First-principles data

Crystal & Symmetry & Case & Theory & Remark & Result & experiment \\
\hline
Co2 Pt1 (001) surface & I4₁/amd & 21.9 Å film & DFT (PBEsol) & - & mean distance to the nearest neighbour 2.510 Å; distance between the film's outermost nuclei 20.00 Å; shortest distance between two atoms 2.424 Å & - \\
C5 Ta4 Ti1 (001) surface & Immm & 7.8 Å film & DFT (PBEsol) & - & density of states within about 0.2 eV of the Fermi level 0.353 states/eV per atom & - \\
Co1 Cu1 Ni2 (112̄0) surface & R3̄m & 7.4 Å film & HSE06 hybrid DFT & doubtful: the run may have ended in a false, metastable or unconverged electronic or spin state & net moment 0.96 μB per atom & - \\
Cr1 Mo3 & Pm3̄n & point defect Mo_Cr⁰, 32-atom cell & r2SCAN+SOC & - & density of states within about 0.4 eV of the Fermi level 0.662 states/eV per atom & - \\
Mo3 S5 Se3 Sn1 & P3m1 & point defect Sn_S⁰ (site 1 of 5), 36-atom cell & r2SCAN+D3(BJ) & doubtful: the moment doesn't fit the electron count, so bands are partly filled on this k-mesh & net spin moment of the cell 1.25 μB; largest spin moment on one atom 0.174 μB & - \\
In1 Nb1 Ta1 & I4mm & - & PBEsol+DMFT & - & calculated band gap 0.00 eV & - \\
Au2 In2 Sn1 & P3̄m1 & point defect Cu_Au, 1 in 12 & r2SCAN+SOC & - & density of states within about 0.4 eV of the Fermi level 0.405 states/eV per atom & - \\
ordered Zr₀.₇₅Ti₀.₂₅Te₂ & C2/m & - & SOGGA & - & density of states within about 0.4 eV of the Fermi level 0.389 states/eV per atom & - \\
Au1 Ca2 Pt1 & Amm2 & point defect Pd_Pt, 1 in 6 & HSE06 hybrid DFT & - & density of states within about 0.4 eV of the Fermi level 0.324 states/eV per atom & - \\
Ag1 Ba1 In1 P2 & C2/m & point defect V_P⁰ (3-fold site), 30-atom cell, from the pure elements & DFT (PBEsol) & doubtful & defect formation energy 1.11 eV & - \\
C1 N2 Nb2 W1 (112̄0) surface & P6̄m2 & 5.9 Å film & r2SCAN+SOC & - & work function 4.26 eV & - \\
Na1 O9 Sr2 Ta3 & P3̄m1 & point defect Sr_Ta⁰ (site 1 of 2), 45-atom cell & r2SCAN meta-GGA & - & mean outward shift of the defect site's first shell of neighbours 0.238 Å; largest shift of a host atom 0.466 Å & - \\
Ge2 Ni3 Si2 Zr1 & Pm & point defect V_Ge⁰ (10-fold site), 32-atom cell, from the pure elements & HSE06 hybrid DFT & doubtful: it includes the strain energy of another functional's geometry & defect formation energy 0.48 eV & - \\
Mg1 Mn1 Rh2 & P4/mmm & point defect V_Mn⁰, 32-atom cell, from the pure elements & r2SCAN meta-GGA & - & defect formation energy 3.13 eV & - \\
Au1 Nb8 (100) surface & I4/mmm & 14.5 Å film & optB88-vdW & - & density of states within about 0.2 eV of the Fermi level 1.129 states/eV per atom & - \\
kesterite Cu₂ZnGeTe₄ & - & - & revPBE0 & doubtful & calculated widest gap near the Fermi level 1.365 eV & - \\
ordered Mg₀.₅Cd₀.₅S₀.₇₅Te₀.₂₅ & R3m & point defect V_Te⁰, 32-atom cell, from the pure elements & r2SCAN+D3(BJ) & doubtful: it includes the strain energy of another functional's geometry & defect formation energy 3.49 eV & - \\
Ga1 Mn2 Mo1 & P4/mmm & - & PBEsol+DMFT & - & largest lasting moment of a d shell in the paramagnet 0.687 μB; largest instantaneous moment of a d shell 2.092 μB & - \\
Fe6 Ge2 Si1 (101̄0) surface & P6̄2m & 22.3 Å film & HSE06 hybrid DFT & - & work function 4.52 eV & - \\
In1 Ir2 O7 Y1 & Imma & - & r2SCAN-L & - & volume 11.8 Å³ per atom & - \\
A15 Nb₃Pb & - & - & r2SCAN meta-GGA & - & volume 19.1 Å³ per atom & volume 18.96 Å³/atom (diffraction) \\
Bi1 Sb1 Sr1 Zn1 (100) surface & I4/mmm & 4.5 Å film & r2SCAN+SOC & doubtful: it includes the strain energy of another functional's geometry & surface energy 0.46 J/m² & - \\
Ba1 K2 O9 Ta3 & P3̄m1 & point defect Zr_Ta (site 2 of 2), 1 in 6 & DFT (PBEsol) & - & density of states within about 0.4 eV of the Fermi level 0.117 states/eV per atom & - \\
A15 V₃Co & - & point defect Fe_V, 1 in 24 & DFT-LDA & doubtful: the average over energy may be far from the value at the Fermi level itself, and can even change the other way & density of states within about 0.4 eV of the Fermi level 1.166 states/eV per atom & - \\